At the r²SCAN level, the (001) facet of cotunnite-type SrH2 (film 7.2 angstroms in thickness) shows a specific surface energy of 0.6 J/m2.

According to GGA-PBE, In substituting for Si (site 3 of 4) in HfZrTi2Si4 (space group Pm) (25% In) has an a-axis lattice constant of 5.303 Å, a b lattice parameter of 3.773 Å, a length of lattice vector c of 7.053 Å, an average of the 9 shortest interatomic distances from the doping site of 2.824 Å and a change in average atomic volume of 8.887 %.

At the r²SCAN level, MnFeNi6 (space group Fm-3m) shows a density of electronic states g(E) within roughly 0.4 eV on either side of the Fermi level of 0.516 states/eV per atom, a spin polarisation near the Fermi level of -42.38 % and a highest spin moment of any atom of 3.521 Bohr magnetons.

At the HSE06@PBE level, an In-on-Ga substitution (site 4 of 4) in Ga4Al2PAs5 (space group P3m1) (1 in every 12 substituted) shows a calculated largest eigenvalue gap in the neighborhood of the Fermi level of 1.440 eV and a calculated E_gap (HOMO-LUMO) of 1.440 eV.

According to MACE-MPA-0+D3(BJ) (machine-learned potential), an ultrathin sheet of BiInSe3 (space group R3m) (1-layer) has a cleaving energy of 0.4 J/m2.

According to GGA-PBEsol, Na4Mg2Se3S (space group Fmm2) has a mean atomic volume of 27 Å³ per atom.

At the LDA level, the (10-10) facet of TiCrP (space group P-62m) (film 5.5 angstroms in thickness) (remark: doubtful: it includes the strain energy of another functional's geometry) shows a specific surface energy of 3.0 J/m2.

At the EAM (force field) level, the (100) facet of AgCuAl (space group I4mm) (film 4.7 angstroms in thickness) shows a specific surface energy of 1.3 J/m2.

According to GGA-PBEsol, the (11-20) surface of L11 PtCo (space group R-3m) (8.1 Å film) has a density of electronic states g(E) within roughly 0.2 eV on either side of the Fermi level of 1.310 states/eV per atom, a spin polarisation near the Fermi level of -70.95 % and a highest spin moment of any atom of 2.078 Bohr magnetons.

According to GGA-PBEsol, ScInAlGaO6 (space group Cm) has an electron effective mass m* of 0.34 m₀.

According to PET-OMat-S (machine-learned potential), Ge substituting for Sb in Li2AgSb (space group Cmcm) (1 in 8) has an energy of substitution of 0.9 eV.

Measurements on SiC (P63mc) find a band gap of 3.3 eV (2H). According to TPSS, wurtzite SiC has a calculated largest eigenvalue gap in the neighborhood of the Fermi level of 2.370 eV and a calculated E_gap (HOMO-LUMO) of 2.370 eV.

According to r2SCAN+SOC, Al4HfZrC5 (space group R3m) (remark: doubtful: it includes the strain energy of another functional's geometry) has a mixing energy relative to Al4Zr2C5 and Al4Hf2C5 in the R-3m structure of 0.418 meV per atom.

According to rSCAN, the (111) facet of cubic Mg2Ge (film 11.0 angstroms in thickness) has an E_vac − E_CBM of 2.7 eV.

According to GGA-PBE, Pt2S2SeTe (space group Pm) has a density of electronic states g(E) within roughly 0.4 eV on either side of the Fermi level of 0.238 states/eV per atom.

At the GGA-PBE level, the (001) surface of NaHg (space group Cmcm) (8.0 Å film) shows a specific surface energy of 0.3 J/m2.

At the r²SCAN level, a Te-on-Sb substitution in In4PAs2Sb (space group R3m) (1 in every 4 substituted) shows an a-axis lattice constant of 4.386 Å, a length of lattice vector c of 42.84 Å, an average of the 4 shortest interatomic distances from the doping site of 2.901 Å and a change in average atomic volume of 1.047 %.

At the r²SCAN level, the (001) facet of HfZrN2 (space group I41/amd) (film 9.1 angstroms in thickness) (remark: doubtful: it includes the strain energy of another functional's geometry) shows a specific surface energy of 1.7 J/m2.

At the GGA-PBEsol level, a neutral vacancy on the O sublattice in SrTiO2Se (space group P4mm) (30 atoms per supercell, pure elements as reference) shows a defect formation energy of 5.0 eV.

At the GGA-PBE level, Pb2TiSnO6 (space group I4mm) shows an a-axis lattice constant of 5.486 Å, a length of lattice vector c of 9.904 Å, a density of 7.543 g/cm³, an average nearest-neighbor distance of 2.039 Å and an avg. distance from Pb to its 4 NNs of 2.504 Å.

Experiment gives VPt3 (Pm-3m) a saturation moment per atom of 0.025 μB (4.2 K, high-field magnetization to 150 kOe). At the LDA level, VPt3 (space group Pm-3m) shows a total magnetic moment per atom of 0.3 Bohr magnetons per atom.

As measured, K2CrF6 (Fm-3m) has a = 8.104 Å (cubic). According to GGA-PBEsol, cubic K2CrF6 has a density of 2.989 g/cm³, an average nearest-neighbor distance of 2.064 Å, an a-axis lattice constant of 8.157 Å and an avg. distance from K to its 12 NNs of 2.892 Å.

According to optB88-vdW, a sheet of SnGeSe4 (space group P2/m) (1 layer) has an ionization potential of 6.0 eV.

At the r²SCAN level, ZrTi2N3 (space group Immm) shows a density of electronic states g(E) within roughly 0.2 eV on either side of the Fermi level of 0.401 states/eV per atom.

At the HSE06@PBE level, the (110) facet of chalcopyrite MgSnAs2 (film 6.5 angstroms in thickness) shows a calculated direct band gap of 1.165 eV.

At the GGA-PBE level, the (11-20) facet of Ga2Al3As5 (space group R3m) (film 8.1 angstroms in thickness) shows an ionization potential of 5.2 eV.

According to PET-OMat-S (machine-learned potential), the (110) facet of AlSb (film 15.2 angstroms in thickness) has a specific surface energy of 0.5 J/m2.

Experimentally, Sr3SnO (Pm-3m) has a = 5.12 Å (perovskite type, X-ray diffraction). At the GGA-PBEsol level, antiperovskite Sr3SnO (space group Pm-3m) shows an a-axis lattice constant of 5.092 Å.

At the LDA level, Ga5AlAs6 (space group Pm) shows a calculated largest eigenvalue gap in the neighborhood of the Fermi level of 0.454 eV and a calculated E_gap (HOMO-LUMO) of 0.454 eV.

According to GGA-PBEsol, InAlO3 (space group Cm) has a calculated bandgap energy of 2.0 eV.

According to vdW-DF2, the (11-20) facet of CuCrSe2 (space group R3m) (film 5.5 angstroms in thickness) has a total magnetic moment per atom of 0.8 Bohr magnetons per atom.

According to GGA-PBEsol, Cd2MnS3 (space group Imm2) has a formation enthalpy of -0.6 eV/atom.